First-principles data

ordered Mg0.6Zn0.4Te (space group I-4m2, No. 119) | PBEsol | static k value 9
Y2Au2S3O (space group Pm, No. 6) | r2SCAN (remark: doubtful: it relaxed to a cell whose proportions differ from the given one's by over 8%) | static k value 12
SbAs3N4O4 (space group P1) | r2SCAN | static k value 7
K2CdGeS4 (space group C2) | PBEsol | static k value 11
BeZnS2 (space group Cm, No. 8) | PBEsol | static k value 8
FrCdCl3 (space group Pm-3m, No. 221), +1.5% shear strain between [110] and [001] | PBEsol | static k value 11
Cs2CaCl2I2 (space group I4/mmm, No. 139), -1.5% uniaxial strain along [100] | PBEsol | static k value 7
ScSbS2 (space group P1, No. 1) | PBEsol (remark: doubtful) | static k value 22
Al5N3O3 (space group Pmm2, No. 25) | PBEsol | static k value 7
silicon disulfide (space group P3_221, No. 154), at 3 GPa | PBEsol | static k value 10
LiSrSb (space group P6_3/mmc, No. 194) | PBEsol (remark: doubtful) | static k value 27
lithium hexafluoroplumbate (space group P-31m, No. 162) | PBEsol | static k value 8
CaMg2Se3 (space group Immm) | PBEsol | static k value 18
Ag2GaBSSe3 (space group P1), +2% biaxial strain in the (001) plane, other dimensions held | PBEsol (remark: doubtful) | static k value 12
Mg2AgInSe4 (space group I-42m), -1.5% biaxial strain in the (100) plane | r2SCAN | static k value 8
HfSi3C4 (space group Amm2) | PBEsol | static k value 14
LuHfTaO6 (space group P4_2nm, No. 102) | PBEsol | static k value 30
AcAgOSe (space group P4/nmm, No. 129), +1.5% biaxial strain in the (110) plane | PBEsol (remark: doubtful) | static k value 21
niobium pentoxide (space group C2/m, No. 12) | PBEsol | static k value 30 [experiment: Nb2O5 (amorphous): static permittivity 41.4 (ac value)]
CsCdInBr2Cl4 (space group C2, No. 5) | PBEsol | static k value 7
Ba2CaH6 (space group P-3m1, No. 164) | r2SCAN | static k value 35
CaTi2O4-type magnesium aluminate, +2.25% uniaxial strain along [100], other dimensions held | PBEsol | static k value 17 [experiment: unstrained MgAl2O4 (spinel, Fd-3m): static permittivity 8.18 (single crystal, at 1 MHz, two-terminal with edge corrections)]
Pb3GeO6 (space group R-3) | r2SCAN | static k value 62
rock-salt thallium bromide | r2SCAN | static k value 17 [experiment: TlBr (Pm-3m): static permittivity 30 (298 K, dielectric measurement)]